C7H10O5 (P21): theory against experiment

Volume: calculated: r²SCAN+D3(BJ) 8.672 Å³/atom; PET-MAD-S 1.6+D3(BJ) (machine-learned potential) 8.816 Å³/atom; r²SCAN+rVV10 7.95 Å³/atom; rVV10 8.66 Å³/atom; PET-OMAD-S+D3(BJ) (machine-learned potential) 8.694 Å³/atom; HSE06+D3(BJ) 9.048 Å³/atom | lab: 9.03 Å³/atom (100 K, diffraction)